DFT results

| formula | symmetry | case | experimental value | method | remark | result |
|---|---|---|---|---|---|---|
| lithium zinc thiophosphate | #82 | at 4.5 GPa | - | DFT (PBEsol) | - | lowest optical phonon at the zone centre (negative if imaginary) 84.53 cm⁻¹; mean lattice thermal conductivity at 300 K 3.488 W/(m K); lattice thermal conductivity across the c axis at 300 K 3.228 W/(m K); lattice thermal conductivity along the c axis at 300 K 4.008 W/(m K); mean lattice thermal conductivity at 300 K with a single isotope of each element 3.509 W/(m K) |
| RuWN | P4/nmm | - | - | LAK | doubtful: it includes the strain energy of another functional's geometry | formation energy 0.00 eV per atom |
| GaScN2 | #156 | - | - | DFT (PBEsol) | - | volume 12.8 Å³ per atom |
| InBiAu | #216 | - | - | PET-OMat-S (machine-learned potential) | - | lowest optical phonon at the zone centre (negative if imaginary) 77.72 cm⁻¹ |
| vacancy-ordered double perovskite cesium hexachlorotitanate | - | +1.6% biaxial strain in the (001) plane | unstrained Cs2TiCl6 (Fm-3m): volume 29.64 Å³/atom (diffraction) | DFT (PBEsol) | - | volume 29.8 Å³ per atom |
| γ-zirconium monohydride | - | +1.5% shear strain between [001] and [100] | - | DFT (PBEsol) | - | calculated band gap 0.00 eV |
| fcc titanium | - | - | - | PET-OMat-S (machine-learned potential) | - | energy relative to the hcp structure 47.13 meV/atom |
| TiAgS2 | #164 | - | - | DFT (r2SCAN) | - | volume 17.5 Å³ per atom |